Calculated properties

rSCAN predicts that rock-salt AlAs has an atomic volume of 18.2 Å³ per atom. In the lab, AlAs (F-43m) shows a volume of 22.67 Å³/atom (diffraction). PBE gives the Rh-Pt compound RhPt2 in P-3m1, no. 164 an atomic volume of 15.1 Å³ per atom. PET-MAD-S 1.6 (machine-learned potential) predicts that Ga4AlAs4Sb in Imm2, no. 44 (uniaxially strained by -1.2% along [001]) has an atomic volume of 23.9 Å³ per atom. PBEsol gives fergusonite LaNbO4 in C2/c, no. 15 (-0.5% equibiaxial strain in (010)) an atomic volume of 13.5 Å³ per atom. When unstrained LaNbO4 (C2/c) is measured, the volume is 13.85 Å³/atom (diffraction).